DFT results

Experimentally, BaZrS3 (Pnma) has a band gap of 1.81 eV (distorted perovskite, ceramic, 300 K, photoluminescence). GdFeO3-type BaZrS₃ was studied in r²SCAN, where its calculated band gap E_g equals 1.36 eV.
In the lab, CeRhAs (Pnma) shows a volume of 19.92 Å³/atom (diffraction). Within PBE0, CeRhAs in Pnma is found to have a cell volume per atom of 21.3 Å³/atom.
Ti3GeC2 in P63/mmc was studied in LDA, where its net magnetic moment μ equals 0.00 μB per atom.
Measurements on Ho (P63/mmc) find a bulk modulus of 40.8 GPa. Within RPBE, hcp Ho in No. 194 is found to have a bulk modulus B of 40 GPa.
In the lab, Pt2Si (I4/mmm) shows a formation enthalpy of -190 kJ/mol (298.15 K, calorimetry). Within r2SCANh, α-Pt₂Si is found to have a heat of formation of -0.83 eV atom⁻¹.
Experimentally, SbSBr (Pnma) has a volume of 26.75 Å³/atom (diffraction). Within PBE, SbSBr in No. 62 (remark: it relaxed far from the starting structure) is found to have a cell volume per atom of 31.1 Å³/atom.
scheelite-type SrMoO4 in I41/a was studied in B3LYP, where its ε_∞ equals 3.23.
Experiment gives ErVO4 (I41/amd) a bulk modulus of 134 GPa (single crystal, single-crystal XRD in helium). ErVO4 in I41/amd was studied in BEEF-vdW, where its bulk modulus B equals 129 GPa.